Computed values

compound  space group  system  method  remark  highest phonon wavenumber at q = 0 (without LO–TO splitting) [cm^-1]  measured
GaAlB<sub>2</sub>P<sub>4</sub>  Amm2  under biaxial strain of -3% in the (001) plane, other dimensions fixed  vdW-DF2  without LO-TO splitting  668  -
La3RuZn2  P4/mmm  -2.4% biaxial strain in the (001) plane  HSE06  without LO-TO splitting  139  -
NbTaAl  Imma  -  PET-OMat-S (machine-learned potential)  without LO-TO splitting  480  -
Sr2La4Pd3Pt3  I4/mmm  -  PET-MAD-S 1.6 (machine-learned potential)  without LO-TO splitting  137  -
MgZn<sub>3</sub>Se<sub>4</sub>  R3m  -  PET-OMat-S (machine-learned potential)  without LO-TO splitting  307  -
BaMg4Sn2Si  P4/mmm  -  HSE06  without LO-TO splitting  294  -
YPt<sub>2</sub>Cu  P4/mmm  lattice fixed to that of YPt<sub>2</sub>Pd  PBEsol  without LO-TO splitting  203  -
SrCaPt3Zn  R3m  at 15 GPa  HSE06  without LO-TO splitting  282  -
TiGeO<sub>4</sub>  I-4m2  biaxial ε<sub>∥</sub> = -1%, (001) plane  PBEsol  without LO-TO splitting  770  -
As2K3Na2Rb  P3m1  -3% strain along [11-20], no Poisson relaxation  r2SCAN  without LO-TO splitting  180  -
LaZn<sub>2</sub>Ga<sub>3</sub>  P6/mmm  -  PBEsol  without LO-TO splitting  228  -
Cs<sub>4</sub>Mg<sub>2</sub>Pb<sub>2</sub>As<sub>3</sub>P  Fmm2  -  PBEsol  without LO-TO splitting  221  -
Sn<sub>7</sub>Se<sub>2</sub>Te<sub>5</sub>  C2/m  +1.5% shear, axes [100] and [010]  PET-OMAD-S (machine-learned potential)  without LO-TO splitting  128  -
Fr<sub>3</sub>CsBr<sub>4</sub>F<sub>4</sub>  Amm2  -  r2SCAN  without LO-TO splitting  270  -
Sc<sub>3</sub>As<sub>2</sub>S  Immm  biaxial ε<sub>∥</sub> = -1%, (100) plane  PET-MAD-S 1.6 (machine-learned potential)  without LO-TO splitting  280  -
BaZnGa3  I4mm  -  PET-OMat-S (machine-learned potential)  without LO-TO splitting  159  -
NaHClBr  Cm  +1.5% biaxial strain in the (100) plane, other dimensions held  PBEsol  doubtful: two programs disagree under PBEsol; without LO-TO splitting  1255  -
GaAl2BAs4  P3m1  -  GFN1-xTB (tight binding)  without LO-TO splitting  574  -
MgTaIr2  Fm-3m  -  CHGNet 0.3.0 (machine-learned potential)  without LO-TO splitting  187  -
La<sub>4</sub>Ag<sub>2</sub>O  I4/mmm  -  MACE-MPA-0 (machine-learned potential)  without LO-TO splitting  218  -
CdPtAl<sub>5</sub>  P4/mmm  -  PBEsol  without LO-TO splitting  304  -
Ca<sub>2</sub>CoZnO<sub>2</sub>Se<sub>2</sub>  P3m1  -  HSE06  not the ground state; without LO-TO splitting  631  -
TiNbAl<sub>6</sub>  P4/mmm  -  SevenNet-0 (machine-learned potential)  without LO-TO splitting  332  -
InGa<sub>2</sub>Sb<sub>3</sub>  C222  -  r2SCAN  without LO-TO splitting  212  -
PbAg<sub>2</sub>SiSTe<sub>3</sub>  Cm  -  PBEsol  without LO-TO splitting  476  -
Ba<sub>3</sub>Ca<sub>2</sub>Bi<sub>2</sub>O<sub>2</sub>  P-4m2  -  HSE06  without LO-TO splitting  372  -
ScCu<sub>4</sub>In  F-43m  ε_[001] = +2.4%, uniaxial  PBEsol  without LO-TO splitting  309  -
PbCd<sub>3</sub>Se<sub>2</sub>S<sub>2</sub>  C2  +3% shear, axes [001] and [010]  r2SCAN  without LO-TO splitting  286  -
BaSrY2Se6  Cm  -  MACE-MPA-0+D3(BJ) (machine-learned potential)  doubtful: it relaxed to a cell whose proportions differ from the given one's by over 8%; without LO-TO splitting  232  -
rock-salt InAs  Fm-3m  -  HSE06  without LO-TO splitting  112  InAs (F-43m): highest zone-centre phonon 221.8 cm⁻¹ (polycrystal, 295 K, micro-Raman)
In<sub>2</sub>Se (indium(I) selenide)  P-3m1  -  vdW-DF3-opt1  without LO-TO splitting  124  -
Ca<sub>3</sub>Ta<sub>2</sub>O<sub>8</sub>  C2/m  -  r2SCAN  without LO-TO splitting  906  -